{"formula": "vacancy-ordered double perovskite Cs2HfCl6", "xc": "an optimally tuned hybrid with spin-orbit coupling", "computed bandgap energy [eV]": 7.62, "lab value": "optical gap = 5.6 eV (powder, photoluminescence excitation maximum of the intrinsic 375 nm emission)"}
{"formula": "Ba2YAsO6", "sg": "Fm-3m, no. 225", "xc": "r2SCAN", "computed bandgap energy [eV]": 4.20}
{"formula": "LiCaAlF6 (LiCAF)", "xc": "PBE0", "computed bandgap energy [eV]": 10.90, "lab value": "optical gap = 10.7 eV (optical absorption edge)"}
{"formula": "LiGaO2", "sg": "Pna21", "xc": "an optimally tuned hybrid with spin-orbit coupling", "computed bandgap energy [eV]": 6.42, "lab value": "band gap = 5.2 eV"}
{"formula": "Fe3CoB2", "sg": "Cmcm, no. 63", "xc": "r2SCAN", "computed bandgap energy [eV]": 0.00}
{"formula": "paralstonite BaCa(CO3)2", "xc": "PBE0", "computed bandgap energy [eV]": 6.91}
{"formula": "Rb2CuCoCl6", "sg": "I4/mmm, no. 139", "xc": "HSE06", "computed bandgap energy [eV]": 2.26}
{"formula": "VCl2·2H2O", "sg": "C2/m", "xc": "PBE", "computed bandgap energy [eV]": 1.38}
{"formula": "Li2ZnSiO4", "sg": "I-4, no. 82", "xc": "r2SCAN", "computed bandgap energy [eV]": 4.65}
{"formula": "K3Ni2F7", "sg": "I4/mmm, no. 139", "xc": "r2SCAN+U", "computed bandgap energy [eV]": 5.20}
{"formula": "Na7Cu4As4", "sg": "Pm", "xc": "r2SCAN", "computed bandgap energy [eV]": 0.00}
{"formula": "NaBiSe2", "sg": "R-3m, no. 166", "xc": "G0W0 with spin-orbit coupling", "computed bandgap energy [eV]": 1.29}
{"formula": "Sm3Fe4ThO12", "sg": "R3, no. 146", "xc": "HSE06", "remark": "4f levels left out", "computed bandgap energy [eV]": 1.79}
{"formula": "NaB2F7", "sg": "P1, no. 1", "xc": "DD-r2SCANH", "computed bandgap energy [eV]": 15.78}
{"formula": "Na2H2F3(HF2)", "sg": "P2, no. 3", "xc": "HSE06", "computed bandgap energy [eV]": 8.15}
{"formula": "RbAuTe", "sg": "P63/mmc, no. 194", "xc": "HSE06 with spin-orbit coupling", "computed bandgap energy [eV]": 0.00}